Computed values

According to PET-OMat-S (machine-learned potential), hexagonal germanium oxide (remark: without LO-TO splitting) has a top optical phonon of 886 cm⁻¹. Measurements on it find a highest zone-centre phonon of 960 cm⁻¹ (Raman). According to DFT (LDA), CdI2-type hafnium(IV) selenide (remark: without LO-TO splitting) has a top optical phonon of 221 cm⁻¹. At the MACE-MPA-0 (machine-learned potential) level, SrPbHf$_2$O$_6$ [P4/mmm] (remark: without LO-TO splitting) shows a top optical phonon of 769 cm⁻¹. At the DFT-PBEsol level, BAlNSb [Pmm2] (remark: without LO-TO splitting) shows a top optical phonon of 887 cm⁻¹.